Ga₂Se₃, film with its surfaces parallel to the (010) planes, thickness ≈ 12 Å by revPBE+D3(BJ) => ionization energy 5.27 eV
(100) ordered Sn₀.₅Ge₀.₅O₂ surface [P4̄2₁m, No. 113], 4.6 Å thick by PBEsol => ionization energy 8.42 eV
(010) Al₃As₂P surface [Imm2, No. 44], 18.0 Å thick by HSE06@PBE => ionization energy 5.84 eV
delafossite LaCuO2 [R-3m], (11-20) surface, 7.6 Å film by PBE+U+D3(BJ) => ionization energy 3.81 eV
Al8Te4Se3S, sheet by r2SCAN (remark: doubtful) => ionization energy 5.50 eV
TeZn, film with its surfaces parallel to the (101̄0) planes, thickness ~7 Å, Se replacing the outermost Te atoms by PBEsol => ionization energy 5.73 eV
(112̄0) CIn₂Te surface [R3m, No. 160], 8.0 Å thick by PBE => ionization energy 4.86 eV
(112̄0) ordered Sn₀.₂₅Si₀.₂₅Ge₀.₅ surface [R3m, No. 160], H-passivated thin film, t = 8.2 Å by optB88-vdW => ionization energy 4.43 eV
(112̄0) AsGa₃PSb surface [P3m1, No. 156], 4.1 Å thick by PBE => ionization energy 5.04 eV
zinc-blende GaAs [F-43m], (110) surface, 8.1 Å film by SCAN => ionization energy 5.20 eV; vs measured: ionisation energy 5.4 eV (single crystal, (110) face, cleaved surface, photoelectric yield spectra)
(010) ordered Al₀.₂₅Ga₀.₇₅As surface [Cm, No. 8], 6.0 Å thick by HSE06@PBE => ionization energy 5.73 eV
Cu2O [Pn-3m], (111) surface, 9.7 Å film by PBE+U => ionization energy 4.97 eV; vs measured: ionisation energy 5.54 eV (cuprite, simple cubic, (111) face, 300 K, photoemission with 6 eV laser light)
(101̄0) wurtzite AlP surface [P6₃mc, No. 186], 13.5 Å thick by LAK => ionization energy 6.09 eV
(001) NaCl-type SYb surface, 11.3 Å thick by SCAN (remark: 4f levels left out) => ionization energy 5.24 eV
(111) C surface [Fd3̄m, No. 227], H-passivated thin film, t = 10.3 Å by PBE0@PBE => ionization energy 4.50 eV
BiSSbTe₂ [R3m, No. 160], nanosheet, 3-layer by PBE+D3(BJ) (remark: doubtful) => ionization energy 4.05 eV
BiTeI [P3m1], sheet, 3 layers by PBE+D4 (remark: doubtful) => ionization energy 4.70 eV
(112̄0) ordered Ga₀.₅Al₀.₅P surface [P3m1, No. 156], 3.8 Å thick by HSE06@PBE => ionization energy 6.36 eV
BiSbSe₃, nanosheet by HSE06 => ionization energy 6.01 eV
Sn2SiGe3 [P3m1], (11-20) surface, 6.3 Å film, hydrogen-capped by PBEsol => ionization energy 4.65 eV
(010) GeHfO₇Sc₂ surface [Cm, No. 8], 8.8 Å thick by r2SCAN => ionization energy 7.00 eV
GeSb2Se4 [R3m], sheet, 1 layer by LDA (remark: doubtful) => ionization energy 5.13 eV
(101) H₄Li₂Pd surface [I4/mmm, No. 139], 14.7 Å thick by LDA => ionization energy 5.55 eV
(010) BeS₂TeZn₂ surface [Imm2, No. 44], 7.8 Å thick by HSE06@PBE => ionization energy 5.37 eV
(112̄0) anti-CdCl2-type Cs₂O surface [R3̄m, No. 166], 6.2 Å thick by HSEsol => ionization energy 2.92 eV
(110) zinc-blende GaN surface, 4.8 Å thick by PBE => ionization energy 5.56 eV; vs measured: GaN (P63mc): ionisation energy 7.5 eV (p-type; sum of electron affinity and band gap)
Cs2SnI6 [Fm-3m], (111) surface, 20.0 Å film by HSE03 => ionization energy 6.13 eV; vs measured: Cs2SnI6 (Fm-3m): ionisation energy 5.92 eV (approximate value, X-ray photoelectron spectroscopy)
Sb₂SnTe₄ [R3̄m, No. 166], nanosheet, 2-layer by PBEsol => ionization energy 4.72 eV
Zn6TeS2Se3 [C2], (100) surface, 17.9 Å film by PBEsol => ionization energy 5.47 eV
(112̄0) AlH₃ surface [R3̄c, No. 167], 11.2 Å thick by PBE0@PBE => ionization energy 7.66 eV
MoSeTe, neutral Te on the Se site (TeSe) (site 1 of 2) in a sheet, 36-atom host supercell by PBEsol (remark: doubtful) => ionization energy 4.84 eV
ordered Sb₂Se₁.₅Te₁.₅ [Cm, No. 8], nanosheet, 2-layer by LDA (remark: doubtful) => ionization energy 5.49 eV